Relaxed structures from a DFT study of B on P's site in InP (F-43m); neutral

They can include metastable forms, forms that only their symmetry keeps from distorting, and reference structures, such as a clean host or a free molecule. Many lattices were held, and may come from another functional.

A supercell with the defect (1 B, 32 In and 31 P atoms, net moment 2 μB), relaxed in r2SCAN:
64
Lattice="0 11.8937 0 -11.8937 0 0 0 0 11.8937" pbc="T T T"
In -5.963 0.004 0.004
In -2.957 2.971 0.004
In -11.89 5.931 0.004
In -5.96 5.934 0.002
In -8.924 8.938 0.004
In -2.961 8.933 0.002
In -11.757 0.138 0.137
In -9.057 2.837 0.137
B -10.407 1.487 1.487
P -4.46 1.488 1.487
P -7.463 4.432 1.471
P -1.458 4.432 1.503
P -10.407 7.435 1.487
P -4.46 7.434 1.487
P -7.462 10.436 1.503
P -1.459 10.436 1.471
In -9.057 0.138 2.837
In -11.757 2.837 2.837
In -2.957 0.005 2.97
In -5.964 2.971 2.97
In -8.924 5.931 2.97
In -2.961 5.934 2.972
In -11.891 8.938 2.97
In -5.96 8.934 2.971
P -7.462 1.471 4.432
P -1.459 1.503 4.432
P -10.423 4.432 4.432
P -10.391 10.436 4.432
P -4.462 4.457 4.457
P -7.438 7.433 4.456
P -1.483 7.435 4.457
P -4.459 10.412 4.456
In -11.89 0.004 5.931
In -5.96 0.002 5.934
In -8.924 2.97 5.93
In -2.961 2.972 5.934
In -11.892 5.934 5.934
In -5.949 5.946 5.945
In -8.923 8.934 5.934
In -2.972 8.923 5.945
P -10.407 1.488 7.434
P -4.46 1.487 7.434
P -7.437 4.457 7.433
P -1.483 4.457 7.435
P -10.407 7.434 7.434
P -4.46 7.435 7.434
P -7.438 10.411 7.435
P -1.483 10.411 7.433
In -8.924 0.004 8.937
In -2.961 0.003 8.933
In -11.89 2.971 8.937
In -5.96 2.972 8.933
In -8.923 5.935 8.933
In -2.972 5.946 8.922
In -11.892 8.934 8.933
In -5.949 8.923 8.923
P -7.462 1.503 10.435
P -1.459 1.471 10.435
P -10.391 4.432 10.436
P -4.459 4.457 10.411
P -7.438 7.435 10.411
P -1.483 7.433 10.411
P -10.423 10.436 10.436
P -4.461 10.411 10.411

A supercell with the defect (1 B, 108 In and 107 P atoms, net moment 2 μB), relaxed in r2SCAN:
216
Lattice="0 17.8406 0 -17.8406 0 0 0 0 17.8406" pbc="T T T"
In -5.945 0.007 0.006
In -8.928 2.974 0
In -2.956 2.972 0.001
In -5.943 5.943 0.002
In -14.867 8.913 0
In -8.921 8.919 0.002
In -2.966 8.914 0.002
In -17.834 11.896 0.006
In -11.898 11.897 0.002
In -5.943 11.898 0.004
In -14.868 14.885 0.001
In -8.926 14.875 0.002
In -2.961 14.879 0.006
In -15.002 2.838 0.135
In -17.728 0.113 0.173
B -16.318 1.522 1.451
P -10.418 1.49 1.483
P -4.449 1.485 1.489
P -13.399 4.441 1.451
P -1.438 4.414 1.496
P -7.434 4.458 1.485
P -16.35 7.423 1.483
P -10.411 7.43 1.481
P -4.442 7.416 1.49
P -13.383 10.407 1.486
P -7.432 10.408 1.488
P -1.484 10.406 1.487
P -16.356 13.391 1.489
P -10.425 13.398 1.49
P -4.454 13.387 1.488
P -13.427 16.403 1.496
P -7.435 16.357 1.487
P -1.469 16.371 1.485
In -15.04 0.113 2.86
In -17.728 2.8 2.86
In -8.927 0.009 2.965
In -11.921 2.982 2.959
In -5.945 2.967 2.967
In -14.859 5.92 2.959
In -8.927 5.943 2.968
In -2.944 5.915 2.972
In -17.832 8.913 2.965
In -11.898 8.914 2.968
In -5.94 8.911 2.972
In -14.873 11.896 2.967
In -8.93 11.901 2.972
In -2.972 11.892 2.973
In -11.926 14.897 2.972
In -5.948 14.869 2.973
In -0.01 14.874 2.983
In -2.966 17.831 2.983
P -13.427 1.477 4.411
P -1.469 1.489 4.442
P -16.364 4.414 4.411
P -16.352 16.372 4.443
P -7.435 1.486 4.457
P -10.415 4.455 4.453
P -4.455 4.453 4.455
P -13.385 7.426 4.453
P -7.434 7.429 4.456
P -1.48 7.427 4.453
P -16.354 10.406 4.457
P -10.411 10.406 4.456
P -4.459 10.403 4.459
P -13.387 13.385 4.455
P -7.438 13.382 4.459
P -1.491 13.376 4.464
P -10.414 16.361 4.453
P -4.465 16.35 4.464
In -11.926 0.001 5.917
In -5.948 0.001 5.945
In -14.868 2.973 5.929
In -8.926 2.971 5.939
In -2.961 2.967 5.935
In -11.896 5.944 5.942
In -5.945 5.942 5.942
In 0.001 5.915 5.917
In -14.869 8.914 5.939
In -8.921 8.92 5.942
In -2.97 8.913 5.944
In -11.899 11.896 5.942
In -5.948 11.892 5.945
In 0.001 11.892 5.945
In -14.874 14.879 5.935
In -8.927 14.871 5.944
In -2.976 14.864 5.949
In -0.01 17.831 5.94
P -16.356 1.485 7.423
P -10.425 1.484 7.416
P -4.454 1.486 7.428
P -13.383 4.457 7.428
P -7.433 4.456 7.429
P -1.482 4.453 7.429
P -16.357 7.416 7.416
P -10.408 7.433 7.43
P -4.458 7.429 7.431
P -13.385 10.407 7.429
P -7.435 10.406 7.432
P -1.485 10.403 7.432
P -16.355 13.387 7.427
P -10.412 13.383 7.431
P -4.463 13.377 7.437
P -1.491 16.35 7.438
P -13.387 16.359 7.429
P -7.438 16.355 7.432
In -14.873 0.007 8.918
In -8.93 0.001 8.913
In -2.971 0.001 8.922
In -17.834 2.967 8.918
In -11.898 2.971 8.917
In -5.943 2.97 8.916
In -14.869 5.943 8.917
In -8.919 5.945 8.916
In -2.968 5.942 8.918
In -11.896 8.922 8.916
In -5.945 8.919 8.918
In 0.001 8.911 8.913
In -14.871 11.898 8.916
In -8.922 11.896 8.918
In -2.971 11.892 8.922
In -11.899 14.872 8.918
In -5.949 14.869 8.922
In 0.001 14.869 8.922
P -13.383 1.488 10.407
P -7.432 1.485 10.406
P -1.484 1.486 10.408
P -16.353 4.458 10.407
P -10.406 4.459 10.402
P -4.456 4.456 10.407
P -13.382 7.435 10.402
P -7.431 7.432 10.405
P -1.482 7.429 10.408
P -16.355 10.408 10.406
P -10.408 10.409 10.405
P -4.458 10.406 10.409
P -13.385 13.385 10.407
P -7.435 13.382 10.408
P -1.485 13.382 10.411
P -16.354 16.357 10.408
P -10.412 16.358 10.408
P -4.459 16.355 10.411
In -17.832 0.009 11.901
In -11.898 0.005 11.9
In -5.94 0.001 11.903
In -14.867 2.974 11.901
In -8.921 2.971 11.895
In -2.966 2.971 11.9
In -17.835 5.943 11.9
In -11.892 5.948 11.89
In -5.943 5.945 11.893
In -14.869 8.919 11.895
In -8.918 8.922 11.892
In -2.968 8.919 11.895
In -11.896 11.898 11.892
In -5.945 11.896 11.896
In 0.001 11.901 11.903
In -14.869 14.875 11.9
In -8.921 14.872 11.895
In -2.97 14.87 11.901
P -16.35 1.49 13.391
P -10.411 1.492 13.384
P -4.442 1.484 13.398
P -13.376 4.465 13.377
P -7.429 4.459 13.379
P -1.48 4.455 13.388
P -16.348 7.43 13.385
P -10.404 7.436 13.378
P -4.456 7.433 13.381
P -13.382 10.412 13.379
P -7.431 10.409 13.382
P -1.482 10.406 13.385
P -16.357 13.398 13.398
P -10.408 13.384 13.381
P -4.458 13.383 13.385
P -13.385 16.361 13.388
P -7.434 16.358 13.385
P -1.48 16.361 13.387
In -14.859 0.014 14.894
In -8.927 0.005 14.871
In -2.944 0.002 14.899
In -17.826 2.982 14.894
In -11.905 2.977 14.879
In -5.943 2.971 14.871
In -14.864 5.936 14.879
In -8.916 5.948 14.866
In -2.968 5.944 14.87
In -17.835 8.914 14.871
In -11.892 8.924 14.866
In -5.943 8.921 14.869
In -14.87 11.897 14.871
In -8.919 11.898 14.869
In -2.968 11.896 14.872
In -11.896 14.873 14.87
In -5.945 14.872 14.872
In 0.001 14.897 14.899
P -10.403 4.465 16.349
P -13.376 7.438 16.349
P -13.399 1.523 16.372
P -7.434 1.488 16.356
P -1.438 1.477 16.4
P -16.318 4.442 16.372
P -4.454 4.457 16.357
P -7.429 7.435 16.355
P -1.48 7.426 16.359
P -16.353 10.407 16.356
P -10.406 10.412 16.355
P -4.456 10.407 16.358
P -13.383 13.386 16.357
P -7.433 13.385 16.358
P -1.482 13.385 16.361
P -16.363 16.403 16.4
P -10.415 16.361 16.359
P -4.455 16.359 16.361
In -11.921 0.014 17.832
In -17.826 5.92 17.832
In -11.905 5.935 17.837

A supercell with the defect (1 B, 32 In and 31 P atoms, net moment 2 μB), relaxed in HSE06 with r2SCAN's correction to the forces for the k-mesh:
64
Lattice="0 11.8446 0 -11.8446 0 0 0 0 11.8446" pbc="T T T"
In -5.936 0.006 0.001
In -2.951 2.958 0.003
In -11.838 5.908 0.001
In -8.887 8.894 0.003
In -2.952 8.892 -0.001
In -11.734 0.111 0.129
In -9.001 2.842 0.117
B -10.348 1.497 1.464
P -4.442 1.482 1.48
P -7.425 4.419 1.462
P -1.448 4.411 1.489
P -10.364 7.403 1.48
P -4.441 7.403 1.481
P -7.433 10.396 1.489
P -1.459 10.386 1.475
In -9.012 0.111 2.851
In -11.734 2.832 2.851
In -2.956 0 2.961
In -5.937 2.961 2.955
In -8.884 5.908 2.955
In -2.949 5.906 2.959
In -5.938 8.896 2.959
In 0 8.889 2.962
P -7.433 1.472 4.41
P -1.459 1.486 4.42
P -10.373 4.411 4.409
P -4.442 4.438 4.436
P -7.407 7.403 4.436
P -1.479 7.4 4.44
P -10.359 10.386 4.42
P -4.445 10.366 4.44
In -5.938 0.002 5.911
In 0 0 5.918
In -8.887 2.958 5.912
In -2.952 2.962 5.913
In -11.843 5.906 5.91
In -5.922 5.923 5.918
In -8.883 8.892 5.913
In -2.962 8.883 5.923
P -10.363 1.482 7.403
P -4.441 1.48 7.402
P -7.403 4.441 7.398
P -1.475 4.438 7.403
P -10.364 7.404 7.402
P -4.442 7.404 7.403
P -7.407 10.369 7.403
P -1.479 10.366 7.406
In -8.884 0.006 8.898
In -2.949 0.002 8.9
In -11.838 2.961 8.898
In -5.932 2.964 8.893
In -8.881 5.912 8.893
In -2.957 5.923 8.883
In -11.842 8.895 8.9
In -5.923 8.888 8.884
P -7.425 1.498 10.385
P -1.449 1.472 10.394
P -10.346 4.42 10.386
P -4.437 4.441 10.365
P -7.404 7.408 10.365
P -1.475 7.403 10.368
P -10.373 10.397 10.395
P -4.442 10.369 10.368
In -5.933 5.912 11.842

A supercell with the defect (1 B, 32 In and 31 P atoms, net moment 2 μB), relaxed in PBEsol with r2SCAN's correction to the forces for the k-mesh:
64
Lattice="0 11.8636 0 -11.8636 0 0 0 0 11.8636" pbc="T T T"
In -2.945 2.959 0.007
In -5.952 5.912 0.011
In -0.004 5.913 0.007
In -8.905 8.919 0.007
In -2.953 8.911 0.008
In -5.951 11.86 0.007
In -11.699 0.165 0.138
In -9.059 2.804 0.161
P -1.443 10.421 1.448
B -10.399 1.465 1.501
P -4.447 1.483 1.483
P -7.452 4.412 1.467
P -1.457 4.425 1.506
P -10.381 7.417 1.483
P -4.449 7.414 1.48
P -7.438 10.406 1.507
In -9.035 0.165 2.801
In -11.699 2.829 2.801
In -2.936 0.005 2.961
In -5.952 2.958 2.97
In -8.905 5.913 2.97
In -2.955 5.922 2.964
In -11.859 8.927 2.962
In -5.94 8.909 2.964
P -7.439 1.459 4.423
P -1.442 1.518 4.408
P -10.404 4.425 4.423
P -4.448 4.448 4.445
P -7.415 7.416 4.445
P -1.475 7.424 4.44
P -10.346 10.422 4.409
P -4.439 10.389 4.44
In -11.859 0.005 5.903
In -5.941 0.002 5.921
In -8.904 2.959 5.911
In -2.953 2.957 5.919
In -11.862 5.922 5.92
In -5.938 5.926 5.935
In -8.906 8.911 5.919
In -2.964 8.899 5.93
P -10.381 1.483 7.413
P -4.449 1.486 7.415
P -7.421 4.443 7.416
P -1.479 4.449 7.414
P -10.378 7.414 7.415
P -4.448 7.416 7.414
P -7.415 10.384 7.414
P -1.474 10.389 7.406
In -2.955 0.002 8.907
In -5.951 2.956 8.917
In -0.004 2.958 8.917
In -8.908 5.912 8.917
In -2.969 5.926 8.904
In -11.861 8.909 8.907
In -5.939 8.895 8.905
In -8.905 11.86 8.917
P -7.451 1.499 10.417
P -1.458 1.459 10.404
P -10.364 4.412 10.417
P -4.451 4.443 10.387
P -7.422 7.413 10.388
P -1.479 7.416 10.381
P -10.404 10.407 10.404
P -4.448 10.384 10.381
